compound; symmetry; system; method; remark; result; experimental value
monoclinic RuCoSi2; P21, No. 4; (100) face, thickness t = 4.6 Å; PBEsol; -; E_surf 2.78 J m⁻²; -
beta-gallium(II) sulfide; -; 2D form, 1-layer slab; LDA; doubtful; reciprocal of the direction-averaged inverse hole effective mass 3.432 mₑ; -
InGa2Al3P2N4; Cm; -; PET-MAD-S 1.6 (machine-learned potential); -; B0 133 GPa; -
tetragonal Sr2ZnMoO6; I4/m, No. 87; tantalum substitutional on molybdenum, 1/4 substitution; r2SCAN; -; highest spin moment of any atom 0.092 Bohr magnetons; -
monoclinic IrCo4; C2/m, No. 12; (001) face, thickness t = 10.7 Å; PBE; -; E_surf 2.62 J m⁻²; -
1T-tin(IV) selenide; -; 2D form, 1-layer slab; PBE; -; E_vac − E_CBM 4.98 eV; SnSe2 (P-3m1): electron affinity = 5.18 eV (n-type)
Ba2YNbO6; -; (110) film, about 9 Å thick; PBEsol; -; valence band maximum below the vacuum level 5.35 eV; -
TaVC2; P4/mmm; (110) surface, 10.8 Å film; PW91; doubtful: it includes the strain energy of another functional's geometry; E_surf 1.44 J m⁻²; -
rhombohedral Ti2CN; R-3m, No. 166; -; LDA; -; "a-axis length 2.981 Å; lattice parameter c 14.65 Å"; -
PtGeO3; Cc; (010) surface, 11.7 Å film; PBEsol; -; E_vac − E_CBM 5.46 eV; -
tetragonal NdCo2Ge2; I4/mmm, No. 139; (101) face, thickness t = 7.3 Å; PBEsol; not the ground state; "average nearest-neighbor distance 2.413 Å; extent of the slab's atomic coordinates along the surface normal 6.442 Å; shortest interatomic contact 2.230 Å"; -
rhombohedral TaNbC2; R-3m, No. 166; molybdenum substitutional on niobium, 1/7 substitution; r2SCAN; -; DOS near EF (about ±0.4 eV) 0.305 states/eV per atom; -
tetragonal PdPtS2; I4122, No. 98; -; PBE0; doubtful; theoretical bandgap 1.73 eV; -
GeSiCSn; R3m; (11-20) surface, 9.4 Å film; PBE; -; theoretical bandgap 0.00 eV; -
trigonal Ag2LiCl2Br; P3m1, No. 156; (11-20) face, thickness t = 3.8 Å; PBE+D3; -; valence band maximum below the vacuum level 6.24 eV; -
CoNi2; P-3m1; -; PET-OMat-S (machine-learned potential); -; "single-crystal elastic constant C44 83.12 GPa; Voigt-Reuss-Hill Poisson ratio ν_VRH 0.284; speed of sound (longitudinal, polycrystalline) 5.992 km/s; aggregate shear-wave velocity VS 3.291 km/s; ΘD (elastic) 494.4 K"; -
monoclinic PdPt3Ge2Si2; Cc, No. 9; -; PBE; -; "average nearest-neighbor distance around Pd (CN = 6) 2.584 Å; average nearest-neighbor distance around Pt (CN = 6) 2.573 Å"; -
orthorhombic Mo3Al; Immm, No. 71; -; PET-MAD-S 1.6 (machine-learned potential); -; E_f -0.15 eV atom⁻¹; -
tetragonal InSi2TaO8; I-4m2, No. 119; lead substitutional on indium, 1/4 substitution; PBEsol; -; "theoretical width of the largest electronic gap close to EF 1.530 eV; theoretical energy of the lowest unoccupied state relative to the highest occupied state 0.123 eV"; -
rhombohedral CdZnO2; R3m, No. 160; (11-20) face, thickness t = 5.1 Å; PBE; -; valence band maximum below the vacuum level 5.69 eV; -
orthorhombic Fe2CoCu; Pmmm, No. 47; (110) face, thickness t = 8.3 Å; revPBE; -; "DOS near EF (about ±0.2 eV) 1.014 states/eV per atom; degree of spin polarisation around EF -65.21 %; highest spin moment of any atom 2.768 Bohr magnetons"; -
orthorhombic yttrium orthoaluminate (YAlO3); Pnma, No. 62; (100) face, thickness t = 5.3 Å; HSE06@PBE; -; E_vac − E_CBM 2.17 eV; -
orthorhombic Ga2PAs; Pmn21, No. 31; (100) face, thickness t = 3.9 Å; PBEsol; -; E_vac − E_CBM 3.77 eV; -
hexagonal hafnium diselenide (HfSe2); P63/mmc, No. 194; 2D form, 4-layer stack; r2SCAN; doubtful: the cell may not be fully relaxed; valence band maximum below the vacuum level 5.98 eV; -
Zr2O2TeS; P21; -; PBE; -; "theoretical width of the largest electronic gap close to EF 1.626 eV; theoretical energy of the lowest unoccupied state relative to the highest occupied state 1.626 eV"; -
InCl; Cmcm; -; r2SCAN; -; "a-axis length 4.291 Å; b lattice parameter 12.34 Å; lattice parameter c 4.445 Å; density 4.241 g/cm3; average nearest-neighbor distance 2.820 Å; shortest interatomic contact 2.820 Å"; density = 4.18 g/cm³ (red, 298 K)
IrNi3Ge2Si2; Pm; -; r2SCAN; doubtful: it includes the strain energy of another functional's geometry; E_f -0.42 eV atom⁻¹; -
monoclinic zinc metasilicate (ZnSiO3); C2/m, No. 12; -; PBEsol; -; shortest interatomic contact 1.657 Å; -
trigonal CaCd2As2; P-3m1, No. 164; -; PBE; -; "a-axis length 4.454 Å; lattice parameter c 7.228 Å; density 5.545 g/cm3; average nearest-neighbor distance 2.809 Å; shortest interatomic contact 2.741 Å"; a = 4.391, c = 7.184 Å (CaAl2Si2 type, X-ray diffraction), density = 5.74 g/cm³ (CaAl2Si2 type, X-ray density, X-ray diffraction)
zircon-type hafnium orthosilicate; -; -; PBE; -; volume 10.9 Å³/atom; volume = 10.73 Å³/atom (diffraction)
orthorhombic Al5P3As2; Imm2, No. 44; (100) face, thickness t = 5.9 Å; PBE; -; valence band maximum below the vacuum level 5.44 eV; -
Ga2Al2GeO8; C2/m; In substituting for Ga, 1 in 4; PBE; -; "a-axis length 12.44 Å; b lattice parameter 3.041 Å; lattice parameter c 9.466 Å; ⟨d⟩ from the doped site to its 6 NNs 2.159 Å; volumetric strain based on volume per atom 3.469 %"; -